Calculated properties

rhombohedral LiAgNb₂O₆ in #146, +2.4% biaxial strain in the (0001) plane / PET-OMAD-S (machine-learned potential) / energy relative to the unstrained cell 12.46 meV/atom / mean in-plane stress, positive in tension 6.567 GPa
monoclinic Ir₂B₃ in #12, +1.5% uniaxial strain along [001], other dimensions held / RPBE / calculated band gap 0.00 eV
hcp Ni / PBE (remark: doubtful) / net magnetic moment 0.61 μB per atom [experiment: Ni (Fm-3m): saturation moment per atom = 0.62 μB (experimental value quoted from the CRC Handbook)]
trigonal HfTaC in #156, on the lattice of TiTaC / SevenNet-l3i5 (machine-learned potential) / elastic constant C44 76.92 GPa / Poisson's ratio (Hill average) 0.355 / longitudinal speed of sound in a polycrystal 4.990 km/s / transverse speed of sound in a polycrystal 2.365 km/s / elastic Debye temperature 331.0 K
Al4Te2SeS in P3m1 / PBE+D3(BJ) (remark: without LO-TO splitting) / highest zone-center phonon frequency 456 cm⁻¹
trigonal InGa₂P₃ in #156, on the lattice of InGa2As3 / PBEsol / calculated band gap 0.26 eV
MnAlF5 in Cmcm / r2SCAN / net magnetic moment 0.00 μB per atom
trigonal AuCoSn₂ in #156, +1.5% biaxial strain in the (0001) plane / PBEsol / volume 19.4 Å³ per atom
L12 Pt3Fe in Pm-3m / PBE / net magnetic moment 1.08 μB per atom [experiment: Pt3Fe (disordered, Fm-3m): saturation moment per atom = 1 μB (disordered by plastic deformation, 24.9 at.% Fe)]
monoclinic MgGaSe₂I in #10 / PW91 / calculated smallest direct gap 0.686 eV
orthorhombic Hf₃ZrN₄ in #44, +1% uniaxial strain along [010] / r2SCAN / calculated band gap 0.00 eV
SnBiSbS₄, 2D sheet / PBE (remark: doubtful) / electron affinity 5.18 eV
monoclinic Pb₄STe₃ in #6 / SevenNet-l3i5 (machine-learned potential) / volume 33.8 Å³ per atom
In4As3P in P-43m / PBEsol (remark: doubtful; without LO-TO splitting) / highest zone-center phonon frequency 289 cm⁻¹
orthorhombic TiTaSi₄ in #38 / r2SCAN / density of states within about 0.2 eV of the Fermi level 0.389 states/eV per atom
As₂Te₃, 2D sheet, +1.5% uniaxial strain along a shortest lattice vector / PBEsol / ionization potential 4.83 eV